At the r²SCAN+U level, VSbO4 [P-42_1m] shows an energy of formation of -2.1 eV/atom.

According to GGA-PBE, NaCuBr2 [R-3m] has an energy of formation of -0.9 eV/atom.

At the HSEsol level, Ba3GeTeS4 [Pnma] shows an energy of formation of -1.7 eV/atom.

According to r²SCAN, SrAlGeH [P3m1] has an energy of formation of -0.6 eV/atom.

According to r²SCAN, Lu2MnCo3 [R-3m] has an energy of formation of -0.2 eV/atom.

According to r²SCAN+U, LiFeO3 [R3c] has an energy of formation of -1.3 eV/atom.

According to r²SCAN+rVV10, Lu2HfN3Cl [P-6m2] has an energy of formation of -2.2 eV/atom.

At the GGA-PBE level, TmAu4 [I4/m] shows an energy of formation of -0.6 eV/atom.

At the r²SCAN level, β-Li3BN2 shows an energy of formation of -1.0 eV/atom. In experiments on Li3BN2 (P42/mnm), the formation enthalpy is -534 kJ/mol (give or take 0.029).

According to r²SCAN, Li5GeN3 [Cc] has an energy of formation of -0.6 eV/atom.

According to r²SCANh, HfZrO4 [P-4m2] has an energy of formation of -3.8 eV/atom.

According to r²SCAN, BaLa2ThO6 [P-3m1] has an energy of formation of -3.7 eV/atom.